With DFT-PBEsol, we obtain for IrPtCo₂Cu₂ in P3m1 (+1% [0001] uniaxial strain) a net magnetic moment μ of 0.6 μB per atom.
With DFT (LDA), we obtain for PdCu₂O₄ in I4₁/a (in the NiCu₂O₄ lattice) a DOS within ~0.4 eV of EF of 0.413 states/eV per atom.
With DFT (LDA), we obtain for Al₃NP₂ in P3m1 an elastic stiffness c44 of 46.11 GPa, a VRH Poisson's ratio of 0.283, an empirically predicted hardness HV of 8.005 GPa, a longitudinal wave velocity of the polycrystalline aggregate of 8.146 km s⁻¹, a transverse sound velocity vt of the polycrystalline aggregate of 4.480 km s⁻¹ and a Debye temperature from elastic constants of 584.7 K.
When unstrained SrC2 (I4/mmm) is measured, the highest zone-centre phonon is 1847 cm⁻¹ (powder, Raman). With DFT-PBEsol, we obtain for tetragonal strontium carbide (ε = +3% along [110], all other strain components zero) (remark: without LO-TO splitting) a highest optical phonon frequency at Γ of 1838 1/cm.
Calculations on Pb₄SnSe₅ in R3̄m with DFT-r2SCAN yield a theoretical E_gap of 0.3 eV.
Calculations on RuRhTi₂ in P4/mmm with PET-OMat-S (machine-learned potential) yield a ΔHf of -0.7 eV atom⁻¹.
With DFT-PBE, we obtain for Mo6SnS8 in R-3 (+1.6% biaxial strain in the (10-10) plane) (remark: doubtful) a DOS within ~0.4 eV of EF of 0.465 states/eV per atom.
With PBE+U, we obtain for Ba₂HfVO₆ in P4/mmm a net magnetic moment μ of 0.1 μB per atom.
Calculations on ordered MoVS₃.₅Te₀.₅ in P3m1 (-2% equibiaxial strain in (0001)) with PBE+D3(BJ) yield a lattice parameter a of 3.125 angstrom, a length of lattice vector c of 24.15 angstrom, a D_calc of 5.249 g cm⁻³, a mean distance to the closest neighbouring atom of 2.387 angstrom, a min. Mo–1NN distance of 2.370 angstrom and a longest Mo bond length in the first coordination shell of 2.394 angstrom.
With MACE-MPA-0 (machine-learned potential), we obtain for K4Br3Cl in Im-3m a ΔHf of -1.9 eV atom⁻¹.
With DFT-PBE, we obtain for Pb₂TiSnO₆ in Pmm2 (+1% equibiaxial strain in (100)) a theoretical E_gap of 2.0 eV.
With DFT-PBEsol, we obtain for FePd₆Au in P4/mmm (+1% equibiaxial strain in (110)) a DOS within ~0.2 eV of EF of 1.013 states/eV per atom, a spin polarisation near the Fermi level of -27.60 % and a largest on-site spin moment of 3.368 μ_B.
With DFT-PBE, we obtain for Ti₄CoNiCu₂ in P4mm (+1.2% equibiaxial strain in (110)) a DOS within ~0.2 eV of EF of 0.888 states/eV per atom, a spin polarisation near the Fermi level of -17.70 %, a largest on-site spin moment of 1.062 μ_B, an E_strained − E_unstrained of 2.778 meV atom⁻¹ and a mean in-plane stress (negative in compression) of 2.756 GPa.
When unstrained LiCl (Fm-3m) is measured, the band gap is 9.33 eV. With DFT-HSE06, we obtain for rock-salt lithium chloride in Fm3̄m (+1% equibiaxial strain in (111)) a theoretical lowest direct band-gap energy E_dir of 7.691 eV.
Calculations on Lu2Sn2O7 in C2/m with DFT-PBEsol yield a transverse sound velocity vt of the polycrystalline aggregate of 2.317 km s⁻¹ and a Debye temperature from elastic constants of 311.8 K.
With MACE-MPA-0 (machine-learned potential), we obtain for Li2SbNbO6 in R-3 (+1.5% uniaxial strain along [0001], other dimensions held) an E_strained − E_unstrained of 1.851 meV atom⁻¹ and an applied uniaxial stress (σ > 0 for tension) of 3.511 GPa.
Experiment gives LiFeS2O8 (P21/c) an ordered moment of 4.33 μB (for Fe, 1.85 K, neutron powder diffraction). With DFT-PBE, we obtain for LiFeS₂O₈ in C2/m a largest on-site spin moment of 4.015 μ_B.
Calculations on Cs₂FeGaS₄ in C2 (-1.5% equibiaxial strain in (001)) with WC (remark: doubtful) yield a harmonic average of the effective mass of holes over crystal directions of 2.882 m_e.
Calculations on ordered Mg₀.₅Zn₀.₅Se in P3m1 with PET-OMat-S+D3(BJ) (machine-learned potential) yield a lowest q = 0 optical phonon frequency ν_opt (minus sign if imaginary) of 49.22 1/cm.
With PBE0@PBE, we obtain for a nanosheet of Ga₃TeSeS a CBM depth below vacuum of 3.2 eV.
Calculations on calcium hydride iodide in P6₃/mmc with DFT-PBE (remark: without LO-TO splitting) yield a highest optical phonon frequency at Γ of 819 1/cm.
Calculations on TiSi₄C₅ in R3m (-2% equibiaxial strain in (0001)) with DFT-PBE yield a harmonic average of the effective mass of holes over crystal directions of 0.822 m_e.
Calculations on CoAg in P6̄m2 with DFT-PBEsol yield a ΔHf of 0.5 eV atom⁻¹.
Experiment gives GaSb (F-43m) a shear modulus of 34.2 GPa (isotropic average of measured elastic constants), a Young's modulus of 85 GPa (polycrystal, 298 K), a C11 of 89.7 GPa (single crystal, 298 K, adiabatic), a C12 of 40.4 GPa (cubic, 298 K), a C44 of 43.16 GPa (single crystal, 298 K) and a Poisson's ratio of 0.31 (zincblende). With SevenNet-0 (machine-learned potential), we obtain for zinc-blende GaSb in F-43m a Hill shear modulus of 16.15 GPa, an isotropic Young's modulus in the Voigt–Reuss–Hill (VRH) scheme of 42.85 GPa, an elastic stiffness c11 of 58.63 GPa, an elastic stiffness c12 of 32.53 GPa, an elastic stiffness c44 of 18.62 GPa and a VRH Poisson's ratio of 0.327.